Simulation summary

With AM05, we obtain for ordered AlP₀.₅As₀.₃₇₅Sb₀.₁₂₅ (P3m1) a hole mass (harmonic mean over directions) of 0.282 m_e.
Calculations on KCd₂InSe₄ (I4̄2m) (+2% biaxial strain in the (001) plane) with DSH yield a computed band gap of 1.77 eV.
With MS2, we obtain for ordered AgGaS₁.₅Te₀.₅ (C2) (-0.75% biaxial strain in the (010) plane) a computed smallest direct gap of 1.140 eV.
With DFT (PBEsol), we obtain for Cu3Hg2In3Te8 (P-4) a shear modulus (Hill average) of 18.26 GPa, a Young's modulus (Hill average) of 48.65 GPa, an elastic constant C11 of 63.17 GPa, an elastic constant C12 of 41.07 GPa, an elastic constant C13 of 40.70 GPa and an elastic constant C33 of 63.77 GPa.
Calculations on AuAl₆Si₂ (P6̄2m) with HISS (remark: doubtful) yield a density of states within about 0.2 eV of the Fermi level of 0.277 states/eV per atom.
With AM05, we obtain for SrCa2P2 (P-3m1) an elastic constant C13 of 29.80 GPa, an elastic constant C33 of 49.77 GPa, an elastic constant C44 of 35.53 GPa, a Poisson's ratio (Hill average) of 0.266, a longitudinal speed of sound in a polycrystal of 5.199 km/s and a transverse speed of sound in a polycrystal of 2.937 km/s.
Calculations on CaYPt₄Zn₂ (P6̄m2) with r2SCAN meta-GGA yield a density of states within about 0.2 eV of the Fermi level of 0.372 states/eV per atom.
With SOGGA11, we obtain for LiSrBi (P63/mmc) an elastic constant C13 of 15.65 GPa, an elastic constant C33 of 38.88 GPa, an elastic constant C44 of 24.93 GPa, a median energy of the optical transitions of 2.883 eV, a Poisson's ratio (Hill average) of 0.175 and a longitudinal speed of sound in a polycrystal of 3.335 km/s.
With r2SCAN meta-GGA, we obtain for ordered Mg₀.₄Cd₀.₄Hg₀.₂Se₀.₂Te₀.₈ (Cm) a formation energy of -0.72 eV/atom.
Calculations on MnNb (Pm3̄m) with PBEsol+DMFT yield a largest lasting moment of a d shell in the paramagnet of 0.113 μB, a largest instantaneous moment of a d shell of 1.848 μB and a mass enhancement of the quasiparticles of 1.250.
Calculations on ZrRh (Pnma) with r2SCAN meta-GGA yield a density of states within about 0.2 eV of the Fermi level of 0.478 states/eV per atom.
Calculations on foordite (tin niobate) (-4.5% biaxial strain in the (001) plane) with DFT (PBEsol) yield a lowest optical phonon at the zone centre (negative if imaginary) of 61.58 cm⁻¹, a mean electronic relative permittivity of 7.295 and a long-wavelength refractive index (mean over directions) of 2.701.
With DFT (PBEsol), we obtain for BaCa₂I₄Br₂ (C2) a mean electronic relative permittivity of 3.594 and a long-wavelength refractive index (mean over directions) of 1.896.
Calculations on ZnLaYAl (F4̄3m) with r2SCAN meta-GGA yield a resistivity at 300 K of 54.5 μΩ cm.
With DFT (PBEsol), we obtain for YZrBi (P4/nmm) a bulk modulus of 82 GPa.
With DFT (PBEsol), we obtain for Cd₂MgSTe₂ (I4̄m2) an elastic Debye temperature of 178.7 K.
With r2SCAN meta-GGA, we obtain for WRh2Cu (Fmmm) a volume of 13.6 Å³/atom.
Calculations on RbC (P-62m) (on the lattice of CsC) with WC yield a computed band gap of 3.36 eV.
Calculations on Rb₂InBiBrCl₅ (P1) with HSE06 hybrid DFT yield a computed band gap of 2.80 eV.
Calculations on LuIr (P6₃/mmc) (-1.2% uniaxial strain along [0001]) with r2SCAN+D3(BJ)+SOC yield a volume of 21.3 Å³/atom. Experiment gives unstrained LuIr (Pm-3m) a volume of 18.50 Å³/atom (diffraction).
Calculations on La₂ZrN₃ (P3̄m1) with r2SCAN+SOC yield a formation energy of -1.64 eV/atom.
With LDA+SOC, we obtain for YRhC₂ (Amm2) (+2% uniaxial strain along [010], other dimensions held) a density of states within about 0.2 eV of the Fermi level of 0.201 states/eV per atom.
Calculations on KLaSn₂O₆ (Imm2) with MACE-MPA-0+D3(BJ) (machine-learned potential) yield a volume of 13.4 Å³/atom.
With DFT (PBEsol), we obtain for ordered In₀.₅Ga₀.₅N (P3m1) a computed band gap of 0.31 eV. Experiment gives In0.5Ga0.5N (alloy, wurtzite, P63mc) a band gap of 1.75 eV (film, 295 K, optical absorption).